DFT results

Ba3ZrTi2O9 (space group P4mm), [100] axis strained uniaxially by +1% by rigid-ion Morse (force field) => atomic volume 13.6 Å³ per atom
CoNiSi4 (space group I41/amd) by GFN1-xTB (tight binding) => atomic volume 14.2 Å³ per atom
zinc blende ZnS by r2SCAN+D3(BJ) => atomic volume 19.1 Å³ per atom [experiment: volume 20.51 Å³/atom (diffraction)]
WMoIr2Co4 (space group Amm2) by PBEsol => atomic volume 12.4 Å³ per atom
LaTi2SbO6 (space group Cm), at 4 GPa by SevenNet-l3i5 (machine-learned potential) => atomic volume 12.4 Å³ per atom
KMgSb (space group P4/nmm), -1% biaxial strain in the (001) plane by LDA => atomic volume 29.3 Å³ per atom [experiment: unstrained KMgSb (P4/nmm): volume 31.65 Å³/atom (diffraction)]
AgHF2 (space group R-3m), at 8 GPa by PBEsol => atomic volume 10.3 Å³ per atom
WMo3Te8 (space group Imm2), (010) biaxial strain, ε = -1.5% by rev-vdW-DF2 => atomic volume 24.8 Å³ per atom